| Crystal | Symmetry | Theory | Remark | Result | expt. |
|---|---|---|---|---|---|
| Nd5CuBi3 | P63/mcm | r²SCAN+rVV10 | - | bulk modulus 63 GPa | - |
| ZrVO4F | C2/m | r²SCAN | - | calculated E_gap 3.06 eV | - |
| La4Ag3Si | P4/mmm | r²SCAN | - | abs. cross section per particle volume (small sphere in water, 400–700 nm) 21 μm²/μm³; abs. cross section per particle volume (small sphere in water, 700–1350 nm) 7.0 μm²/μm³ | - |
| Sr2Sc2O5 | P4/mmm | HSE | - | calculated E_gap 3.50 eV | - |
| IrCuAg | P4/nmm | r²SCAN | - | partial DOS of Ir 5d states at EF per eV and Ir atom 0.66; partial DOS of Cu 3d states at EF per eV and Cu atom 0.14; partial DOS of Ag 4d states at EF per eV and Ag atom 0.031 | - |
| Y3InTe2 | Immm | r²SCAN+rVV10 | - | average Y Bader charge 1.64 e; average In Bader charge -1.91 e; average Te Bader charge -1.50 e | - |
| La3Ni2IrZn3 | P-62m | r²SCAN | metallic, and in good metals electrons carry most of the heat | bulk modulus divided by modulus of rigidity 2.89; speed of longitudinal sound waves 3.71 km/s; S-wave velocity VS 1.81 km/s; vm 2.03 km/s; Debye temperature (ΘD) 222 K; κL,min 0.55 W/(m K) | - |
| La3RuIn3Ge2 | P-62m | r²SCAN | - | plasma energy 2.22 eV; vF,rms 3.17 ×10⁵ m/s; figure of merit ρ0λ 33.5 ×10⁻¹⁶ Ω m²; minimum plasma frequency 2.10 eV; Drude plasma energy (maximum over directions) 2.45 eV; ρ0λ along the best axis 24.7 ×10⁻¹⁶ Ω m² | - |
| FeCuSb6 | C2/m | r²SCAN | - | per-atom electron population of the occupied Fe(3d) states 7.1; Fe 3d-band center vs. EF (occupied states) -1.62 eV; per-atom electron population of the occupied Cu(3d) states 9.7; Cu 3d-band center vs. EF (occupied states) -3.95 eV; per-atom electron population of the occupied Sb(5s) states 1.7; Sb 5s-band center vs. EF (occupied states) -9.46 eV | - |
| CuRh3O6 | R3 | r²SCAN+U | - | first-neighbor distance r(Cu–O) 1.99 angstrom; first-neighbor distance r(Rh–O) 2.00 angstrom | - |
| Rb6Si10O23 | P-62m | r²SCAN | - | average volume per atom 16.7 Å^3/atom | Rb6Si10O23 (Amm2): volume 15.73 Å³/atom (diffraction) |
| Co3OF5 | P-1 | HSE | - | magnitude of the largest Co magnetic moment within atomic spheres 2.86 μ_B; magnitude of the largest O magnetic moment within atomic spheres 0.36 μ_B | - |